Within r2SCAN, A15 SnNb$_3$ (space group Pm-3n) is found to have a formation energy of -0.23 eV/atom. Experimentally, NbSn0.3333 (alloy, Pm-3n) has a formation enthalpy of -21.59 kJ/mol (298 K, Knudsen effusion mass spectrometry at high temperature). Zn$_4$Be$_2$Te$_3$Se$_3$ (space group Cm) was studied in PBE+D3 (remark: doubtful: it includes the strain energy of another functional's geometry), where its formation energy equals -0.51 eV/atom. SnCdNa$_2$S$_4$ (space group I-42m) was studied in PET-OMat-S (machine-learned potential), where its formation energy equals -0.75 eV/atom. Within PBE+D3, Bi$_3$SbSe$_3$Te$_3$ (space group Pm) (remark: doubtful: it includes the strain energy of another functional's geometry) is found to have a formation energy of -0.26 eV/atom. ZnCd$_3$Te$_2$Se$_2$ (space group Cmm2) was studied in RPBE (remark: doubtful: it includes the strain energy of another functional's geometry), where its formation energy equals -0.55 eV/atom. WSiC2 (space group R3m) was studied in WC (remark: doubtful: it includes the strain energy of another functional's geometry), where its formation energy equals 0.29 eV/atom. Within SevenNet-0+D3(BJ) (machine-learned potential), ordered Ge$_{0.5}$Si$_{0.5}$O$_2$ (space group C222$_1$) is found to have a formation energy of -2.26 eV/atom. Within LDA, MoSeS (space group C2/m) is found to have a formation energy of -0.90 eV/atom.